hybrid DFT (HSE06) gives rhombohedral K1 Sc1 Se2 (space group R-3m) a calculated E_g (direct) of 3.102 eV. DFT (LDA) gives rhombohedral Al2 Ga1 N4 Sc1 (space group R3m) (+2.25% biaxial strain in the (0001) plane) a calculated E_g (direct) of 2.746 eV. HISS gives cubic Al1 In3 Sb4 (space group P-43m) a calculated E_g (direct) of 1.097 eV. DFT (LDA) gives trigonal Al1 B1 P2 (space group P3m1) (at 6 GPa) (remark: doubtful: the gap is so narrow that the bands may be crossed or inverted) a calculated E_g (direct) of 1.421 eV. DFT-PBEsol predicts that tetragonal Al1 Ga1 N4 Sc2 (space group P4/mmm) (at 1.5 GPa) has a calculated E_g (direct) of 0.669 eV. r2SCAN+rVV10 gives Hf3TiO8 (space group P-43m) a calculated E_g (direct) of 3.953 eV. hybrid DFT (HSE06) predicts that rhombohedral Cd1 Pb2 Se4 Sn1 (space group R3m) (+1.6% uniaxial strain along [0001], other dimensions held) has a calculated E_g (direct) of 0.831 eV, a strain-induced change in total energy of 1.244 meV/atom and a longitudinal stress in uniaxial tension (+) or compression (−) of 0.820 GPa. In experiments on Al1 In3 P4 (alloy, P63mc), the band gap is 2.05 eV (nanostructure, 300 K, cathodoluminescence). PBE0 predicts that cubic Al1 In3 P4 (space group P-43m) (-3% uniaxial strain along [111], other dimensions held) has a calculated E_g (direct) of 2.756 eV. TASK predicts that MgCd4S2Se3 (space group Imm2) has a calculated E_g (direct) of 2.496 eV. hybrid DFT (HSE06) predicts that orthorhombic Hf1 S4 Sr2 (space group Pbam) has a calculated E_g (direct) of 2.425 eV. hybrid DFT (HSE06) gives tetragonal As2 Ga4 N1 Sb1 (space group I-42m) (at 0.5 GPa) a calculated E_g (direct) of 1.066 eV. DFT (r2SCAN) gives triclinic Ba1 Cu2 Ge1 S3 Se1 (space group P1) (-1% biaxial strain in the (100) plane) a calculated E_g (direct) of 0.976 eV. Measurements on B (amorphous) find a smallest direct gap of 2.08 eV (298 K, onset of direct absorption, tentative assignment, 0.37 um film, optical absorption). r2SCAN0 gives α-B (space group R-3m) (+2.25% uniaxial strain along [11-20], other dimensions held) a calculated E_g (direct) of 3.467 eV. Measurements on C1 Si1 (cubic, F-43m) find a smallest direct gap of 6.0 eV (300 K). mTASK predicts that orthorhombic C1 Si1 (space group Imm2) has a calculated E_g (direct) of 2.340 eV. DD-r2SCANH gives MgGa2SiP4 (space group I-42m) (on the lattice of MgGa2SiAs4) a calculated E_g (direct) of 1.973 eV. GW (G0W0@r2SCAN) predicts that trigonal Cd4 Mg2 Se5 Te1 (space group P3m1) (at 0.5 GPa) has a calculated E_g (direct) of 1.360 eV. HISS predicts that rhombohedral Hg2 Mg1 Se4 Zn1 (space group R3m) (on the lattice of MgHg2ZnS4) has a calculated E_g (direct) of 1.679 eV. optB86b-vdW predicts that trigonal Hf2 S10 Sn3 (space group P-3m1) (+5.4% shear strain between [11-20] and [0001]) has a calculated E_g (direct) of 1.564 eV. WC gives CaPdAs2O6 (space group R3) a calculated E_g (direct) of 1.102 eV. GW (G0W0@HSE06) gives trigonal Cd1 Mg2 Te6 Zn3 (space group P3m1) (+0.8% biaxial strain in the (0001) plane) a calculated E_g (direct) of 2.525 eV. As measured, unstrained S3 Zr1 (ZrSe3 type, P21/m) has a smallest direct gap of 2.57 eV (single crystal, E perpendicular to b, optical absorption). DFT (LDA) predicts that monoclinic S3 Zr1 (space group P21/m) (-3.6% biaxial strain in the (001) plane) has a calculated E_g (direct) of 0.547 eV. MGGAC predicts that monoclinic Ba1 Be1 O4 Si1 (space group Cm) has a calculated E_g (direct) of 5.635 eV. DFT (LDA) predicts that tetragonal Ag1 Al1 Hg2 Te4 (space group I-42m) (at 1.5 GPa) (remark: doubtful: the gap is so narrow that the bands may be crossed or inverted) has a calculated E_g (direct) of 0.123 eV. hybrid DFT (HSE06) gives CaMg2P2 (space group P-3m1) (-3.6% uniaxial strain along [0001]) a calculated E_g (direct) of 3.133 eV.